formula & space group & functional & remark & highest Γ-point phonon frequency [cm^-1] & measured \\
\hline
GeBrCl & Pnma & r2SCAN+rVV10 & without LO-TO splitting & 263 & - \\
AlPO$_4$ & P$\bar{4}$3n & r2SCAN+rVV10 & without LO-TO splitting & 1241 & - \\
cesium potassium hafnium oxide (CsKHfO$_3$) & I4mm & DFT-r2SCAN & without LO-TO splitting & 709 & - \\
KNbTeO6 & Pnma & DFT-r2SCAN & without LO-TO splitting & 917 & - \\
WOBr$_3$ & Immm & r2SCAN+rVV10 & without LO-TO splitting & 471 & - \\
BeB$_2$Se$_4$ & I$\bar{4}$ & DFT-r2SCAN & without LO-TO splitting & 640 & - \\
Na$_7$(HPO$_4$)$_2$(PO$_4$) & Pmn2$_1$ & DFT-r2SCAN & without LO-TO splitting & 3233 & - \\
KB$_2$PO$_6$ & Cc & r2SCAN+rVV10 & without LO-TO splitting & 1464 & - \\
AgBiCdSe₃ & Imm2 & r2SCAN+rVV10 & without LO-TO splitting & 163 & - \\
rosiaite-type CaSb$_2$O$_6$ & - & DFT-HSE06 & without LO-TO splitting & 682 & - \\
Hg$_2$SCN & C2/m & r2SCAN+D4 & without LO-TO splitting & 2119 & - \\
CsTa(BO₃)₂ & R3̄m & DFT-HSE06 & without LO-TO splitting & 1250 & - \\
rubidium zirconium sulfide (Rb$_2$ZrS$_4$) & Pbca & r2SCAN+rVV10 & without LO-TO splitting & 494 & - \\
TaOCl$_2$ & C2/m & r2SCAN+D4 & without LO-TO splitting & 451 & - \\
Sm₃AgSnS₇ & P6₃ & DFT-r2SCAN & without LO-TO splitting & 390 & - \\
lead beryllium fluoride (PbBeF$_4$) & Pnma & DFT-r2SCAN & without LO-TO splitting & 922 & - \\
ZnBe(SeCN)$_4$ & P$\bar{4}$ & DFT-r2SCAN & without LO-TO splitting & 2219 & - \\
ScBO$_3$ & C2/c & DFT-r2SCAN & without LO-TO splitting & 1247 & - \\
zirconium oxide (ZrO$_2$) & P4$_2$/nmc & DFT-r2SCAN & without LO-TO splitting & 648 & highest zone-centre phonon 648 cm⁻¹ (tetragonal, powder, Raman spectroscopy) \\
TlIBrF & P21/m & r2SCAN+rVV10 & without LO-TO splitting & 292 & - \\
Ba2ThTiO6 & R-3 & DFT-r2SCAN & without LO-TO splitting & 759 & - \\
K2W4O13 & P6 & DFT (LDA) & without LO-TO splitting & 993 & - \\
lutetium aluminum fluoride (LuAlF$_6$) & P2$_1$/m & DFT-r2SCAN & without LO-TO splitting & 657 & - \\
BaBr$_2$Cl$_4$ & I422 & DFT-r2SCAN & without LO-TO splitting & 266 & - \\
Lu$_2$O$_2$(CO$_3$) & Cmcm & DFT-r2SCAN & without LO-TO splitting & 1583 & - \\
yttrium cobalt oxide (YCoO$_3$) & Pnma & DFT-r2SCAN & without LO-TO splitting & 652 & - \\
barium platinum sulfide (Ba$_4$PtS$_3$) & P4/mmm & DFT-r2SCAN & without LO-TO splitting & 220 & - \\
orthorhombic NaClO4 & Cmcm & DFT-r2SCAN & without LO-TO splitting & 1161 & - \\
sodium tin phosphide (NaSnP) & P6$_3$mc & r2SCAN+rVV10 & without LO-TO splitting & 326 & - \\
RbKI$_2$O$_4$F$_4$ & P2$_1$ & r2SCAN+rVV10 & without LO-TO splitting & 850 & - \\
cesium lithium indium fluoride (Cs$_2$LiInF$_6$) & Fm$\bar{3}$m & DFT-HSE06 & without LO-TO splitting & 456 & - \\
Te$_6$O$_{11}$Cl$_2$ & P2$_1$ & r2SCAN+D4 & without LO-TO splitting & 813 & - \\